First-principles data

HfPd$_2$Pt in P4/mmm was studied in DFT-LDA, where its electronic density of states near the Fermi level (within about 0.2 eV) equals 0.181 states/eV per atom and its mean Fermi speed equals 3.467 10⁵ m/s.
Within SevenNet-0 (machine-learned potential), Mg2AlNbO6 in Fm-3m is found to have a mean atomic volume of 11 Å³/atom.
Pb4CdTe2Se3 in Cm was studied in BEEF-vdW (remark: doubtful: the cell and its end members may not have kept one structure), where its excess enthalpy over a mechanical mixture of I4/m Pb$_4$CdTe$_5$ and I4/m Pb$_4$CdSe$_5$ equals 11.24 meV atom⁻¹.
Within SevenNet-l3i5 (machine-learned potential), ordered Cs$_{1.5}$Na$_{1.5}$H$_2$F in Amm2 is found to have an E$_f$ of -0.9 eV per atom.
Within MS0, Ge$_4$NiPt$_3$Ti$_4$ in P$\bar{4}$3m is found to have an E$_f$ of -1.0 eV per atom.
Measurements on unstrained MgSiO3 (Pbca) find a volume of 10.39 Å³/atom (diffraction). Within HSE06 hybrid DFT, HP-clinoenstatite magnesium metasilicate (under biaxial strain of -1.5% in the (001) plane) is found to have a mean atomic volume of 10 Å³/atom.
Cu$_5$SbTe$_2$ in I4/mmm was studied in r²SCAN+rVV10 (remark: without LO-TO splitting), where its highest Γ-point phonon frequency equals 200 cm^-1.
Within r2SCAN meta-GGA, Al$_5$Ir in Pmmm (under biaxial strain of +2.4% in the (010) plane) is found to have a minimum optical phonon frequency ω$_{min}$ at the Γ point (imaginary modes negative) of 114.5 cm^-1.
Within rSCAN, HfS$_4$Sn in Pnc2 is found to have an effective mass of electrons of 0.25 m₀.
MgMn2P2 in P-3m1 was studied in HSE06 hybrid DFT (remark: doubtful; without LO-TO splitting), where its highest Γ-point phonon frequency equals 278 cm^-1.
Br$_6$Cs$_2$MgSr in Fm$\bar{3}$m was studied in r²SCAN+rVV10, where its mean atomic volume equals 35 Å³/atom.
Ag$_3$CuLa$_2$ in Cm was studied in r2SCAN meta-GGA, where its total EPC strength λ equals 0.619 and its electronic mean free path at T = 300 K equals 3.614 nm.
In experiments on unstrained Sb (R-3m), the highest zone-centre phonon is 155.8 cm⁻¹ (single crystal, 7 K, femtosecond pump-probe reflectivity). Within PET-OMAD-S (machine-learned potential), rhombohedral antimony (under biaxial strain of -3% in the (10$\bar{1}$0) plane) (remark: without LO-TO splitting) is found to have a highest Γ-point phonon frequency of 124 cm^-1.
Within HSE06 hybrid DFT, Cu$_2$HgSeSiTe$_3$ in Cm (-1.2% strain applied along the [100] axis) is found to have a mean atomic volume of 27 Å³/atom.
Ge$_4$PbSi in Cc was studied in GGA-PBEsol, where its mean atomic volume equals 25 Å³/atom.
ordered MgGeP$_{0.5}$Sb$_{1.5}$ in C2 was studied in GGA-PBEsol, where its mean atomic volume equals 28 Å³/atom.
Pd$_4$Ta in I4/m was studied in r2SCAN meta-GGA (remark: without LO-TO splitting), where its highest Γ-point phonon frequency equals 202 cm^-1.
Within DFT-LDA, ordered Mg$_{0.5}$Hg$_{0.5}$BeTe$_2$ in P3m1 (remark: doubtful: it includes the strain energy of another functional's geometry) is found to have an E$_f$ of -0.3 eV per atom.
H$_4$I$_2$MgO$_2$ in C2/m was studied in DD-r²SCANH, where its calculated minimum direct band gap equals 6.574 eV.
HfPt$_2$Se$_4$Te$_2$ in P$\bar{3}$m1 was studied in r²SCAN+rVV10 (remark: without LO-TO splitting), where its highest Γ-point phonon frequency equals 218 cm^-1.
CuSnTi$_2$ in P4/mmm was studied in PET-OMat-S (machine-learned potential), where its mean atomic volume equals 17 Å³/atom.
Within PET-OMAD-S (machine-learned potential), ordered In$_{0.5}$Al$_{0.5}$MoO$_4$ in P$\bar{3}$m1 (under biaxial strain of +1% in the (0001) plane) is found to have a strain energy E$_s$ of 1.615 meV atom⁻¹ and an average in-plane stress (tensile positive) of 1.603 GPa.
Ir$_2$RhTa in P4/mmm was studied in DFT-LDA, where its electronic density of states near the Fermi level (within about 0.2 eV) equals 0.407 states/eV per atom and its mean Fermi speed equals 6.010 10⁵ m/s.
Within PET-OMat-S (machine-learned potential), CaSn$_2$Te$_3$ in P$\bar{3}$m1 is found to have an arithmetic mean of the Voigt and Reuss shear moduli of 22.62 GPa, a VRH Young's modulus of 56.81 GPa, a stiffness matrix element C11 of 66.06 GPa, a stiffness matrix element C12 of 19.32 GPa, a stiffness matrix element C13 of 29.83 GPa and a stiffness matrix element C33 of 59.01 GPa.